Calculated properties

compound  symmetry  case  method  remark  result  experiment
YCuSi  P4/nmm  -  DFT (LDA)  -  computed bandgap 0.00 eV  -
A15 Ta3Au  Pm-3n  under biaxial strain of -0.5% in the (001) plane  DFT-PBEsol  without LO-TO splitting  highest Γ-point phonon frequency 207 cm-1  -
Sn4TiS4Se6  P3m1  under biaxial strain of +2.25% in the (0001) plane  r²SCAN+D3(BJ)  -  (0001) out-of-plane strain -1.788 %  -
KNaZn2P2  P-3m1  -  PET-OMat-S (machine-learned potential)  -  lowest ω_opt(Γ) (< 0 if imaginary) 58.01 cm-1  -
LiAg2Al3Te6  P31m  -  PET-OMAD-S (machine-learned potential)  -  cell volume per atom 26.2 Å3/atom  -
PtRh4Au4  I4/mmm  -  DFT-r2SCAN  -  D_calc 16.41 g/cm3; average nearest-neighbor distance ⟨dNN⟩ 2.755 angstrom; a-axis lattice constant 8.450 angstrom; cell parameter along the c axis 3.952 angstrom; mean bond length at the Pt site for 12-fold coordination 2.767 angstrom; mean bond length at the Rh site for 12-fold coordination 2.801 angstrom  -
Ge2BiSbSe5  R3m  -  rVV10  -  lowest ω_opt(Γ) (< 0 if imaginary) 24.10 cm-1  -
SrMgTi2O6  Fm-3m  -  LC-ωPBE  -  computed bandgap 8.70 eV  -
Mg4BrClI6  Cm  -  SCAN+rVV10  -  cell volume per atom 32.3 Å3/atom  -
Ta3Cu  P4/mmm  -  DFT-HSE06  -  cell volume per atom 16.6 Å3/atom  -
Sc2Co5IrB4  Cmmm  -  DFT-r2SCAN  -  mean bond length at the Co site for 4-fold coordination 2.042 angstrom  -
Pt2Cu5Ni  I4/mmm  under biaxial strain of -2% in the (100) plane  HSEsol  doubtful: the average over energy may be far from the value at the Fermi level itself, and can even change the other way  N(E) within ~0.2 eV of EF 0.345 states/eV per atom  -
Cu2InAlSe4  I-4  under biaxial strain of -0.75% in the (001) plane  DFT (LDA)  -  cell volume per atom 21.9 Å3/atom  -
Li2BeSi  F-43m  -  HLE16  -  mean clamped-ion dielectric constant 15.77; isotropically averaged refractive index n(λ → ∞) 3.971; optical birefringence (extraordinary minus ordinary) 0.000  -
K2CaH3F  Immm  -  DFT-PBEsol  -  total (electronic + ionic) dielectric constant 16.3  -
WZnAl2  I-4m2  -2% biaxial strain in the (001) plane  DFT-r2SCAN  -  a-axis lattice constant 3.629 angstrom; cell parameter along the c axis 8.536 angstrom; D_calc 8.958 g/cm3; average nearest-neighbor distance ⟨dNN⟩ 2.566 angstrom; minimum first-shell coordination distance d_min of W 2.566 angstrom; longest center-to-vertex distance in the W coordination polyhedron 2.801 angstrom  -
BaTa2P2  I4/mmm  fixed BaV2P2 cell  DFT-HSE06  -  N(E) within ~0.2 eV of EF 0.297 states/eV per atom  -
Mg5InSi  P4/mmm  -  DFT-PBEsol  -  cell volume per atom 21.9 Å3/atom  -
half-Heusler TiIrSb  -  +2.4% [110] uniaxial strain, lateral dimensions fixed  AM05  -  strain energy 8.656 meV atom⁻¹; axial stress under uniaxial loading (tensile positive) 6.099 GPa  -
Ba2Cu2HfSe5  C2/m  -  HISS  -  CBM effective mass 0.42 m_0  -
SrZn2SiAs  I4mm  -  PET-OMAD-S (machine-learned potential)  -  cell volume per atom 19.9 Å3/atom  -
NbSi5C4Ge2  P3m1  -  DFT-PBEsol  -  N(E) within ~0.4 eV of EF 0.310 states/eV per atom  -
Ca3SiO  Imma  -1.2% uniaxial deformation along [010]  PET-MAD-S 1.6 (machine-learned potential)  -  cell volume per atom 20.5 Å3/atom  unstrained Ca3SiO (Pnma): volume = 20.98 Å³/atom (diffraction)
In3Ga2Bi2  C2/m  -  OFR2  doubtful: it relaxed to a cell whose proportions differ from the given one's by over 8%  cell volume per atom 27.2 Å3/atom  -